First-principles data

With WC, we obtain for a GaCu$_2$Ti(110) slab (space group #225) (8.4 Å slab) (remark: doubtful: it includes the strain energy of another functional's geometry) a surface energy per unit area of 1.81 J/m². Calculations on Zr substituting for Hf in HfGe2 (space group C2/c) (1 in 10) with optPBE-vdW (remark: doubtful: it includes the strain energy of another functional's geometry) yield a substitution energy of -0.43 eV. Calculations on GaBiV2O8 (space group P-1) with WC yield a conduction-band effective mass of 2.05 m_0. With MACE-MPA-0 (machine-learned potential), we obtain for Ga$_2$HgHf (space group #12) a V/N of 18.5 Å³/atom. Calculations on a WNbTa$_2$C$_2$(11-20) slab (space group #156) (7.7 Å slab) with DFT-r2SCAN yield an electron work function of 3.67 eV. Calculations on NiPtCo$_4$ (space group #25) with DFT (LDA) yield a net magnetization of 1.23 μ_B/atom. Calculations on NaNbO3 (space group Pm-3m) with DFT-r2SCAN yield a V/N of 12.3 Å³/atom. Experiment gives it a volume of 12.24 Å³/atom (diffraction). Calculations on Hf2TiN (space group Immm) with DFT-HSE06 yield a calculated band gap of 0.00 eV. With DFT-PBEsol, we obtain for a (100)-oriented film of FeMnBaP$_2$ (~8 Å thick, outermost Mn replaced by V) a net magnetization of 0.61 μ_B/atom. Calculations on Li2BaSrSb2 (space group P-3m1) with PET-MAD-S 1.6+D3(BJ) (machine-learned potential) yield a frequency of the lowest Γ-point optical mode (negative values denote imaginary frequencies) of 73.66 cm-1. With DFT-PBEsol, we obtain for InMgSr$_3$ (space group #63) a Θ$_D$ (elastic) of 199.1 K. Calculations on Cu substituting for Co (12-fold site) in Co21B6Sn2 (space group Fm-3m) (1 in 21) with DFT-r2SCAN (remark: doubtful) yield a substitution energy of 0.12 eV. Calculations on a neutral P interstitial in Y2Pd6P3 (space group P31m) (33-atom cell, from the pure elements) with DFT-PBEsol yield a formation enthalpy of -0.17 eV. With MACE-MPA-0 (machine-learned potential), we obtain for Re$_{Mg}$ (site 1 of 2) in Mg$_2$SiO$_4$ (space group #164) (1-in-8 replacement) a substitution energy of 7.68 eV. Calculations on S$_{Te}$ in a sheet of WTe$_2$ (1-in-24 replacement) with DFT-PBEsol yield a substitution energy of -1.17 eV. Calculations on a FeSc$_2$C$_2$(010) slab (space group #12) (9.2 Å slab) with DFT-r2SCAN yield a surface energy per unit area of 1.42 J/m². Calculations on a Bi$_2$Pd$_5$Sr(001) slab (space group #71) (5.7 Å slab) with DFT-PBEsol yield an electron work function of 4.20 eV. Calculations on Al$_7$InP$_8$ (space group #8) with r²SCAN+rVV10 yield a calculated largest spacing between adjacent energy levels near the Fermi level of 1.262 eV and a calculated energy gap between occupied and unoccupied states of 1.262 eV. Calculations on GaPt$_2$Zr$_2$ (space group #15) with DFT-HSE06 yield a DOS within ~0.2 eV of E$_F$ of 0.640 states/eV per atom. Calculations on a Hg$_5$S$_2$Se$_2$Te(100) slab (space group #119) (6.5 Å slab) with DFT-HSE06 yield an ionization potential (IP) of 5.59 eV. With AM05, we obtain for Mg$_{Pb}$ in β-PbO$_2$ (space group #136) (1-in-8 replacement) a calculated energy gap between occupied and unoccupied states of 0.000 eV. Calculations on neutral V$_{In}$ in Al$_5$InAs$_6$ (space group #5) (48 atoms per supercell) with TM yield a total spin magnetic moment of the cell of 2.999 μ_B and a largest local magnetic moment (spin contribution) of 0.255 μ_B. With DFT (LDA), we obtain for the (110) surface of HfZrMoIr (space group F-43m) (9.2 Å film) a DOS within ~0.2 eV of E$_F$ of 1.081 states/eV per atom. With HISS, we obtain for a NiSrO$_3$(001) slab (space group #62) (5.3 Å slab) a calculated band gap of 1.88 eV.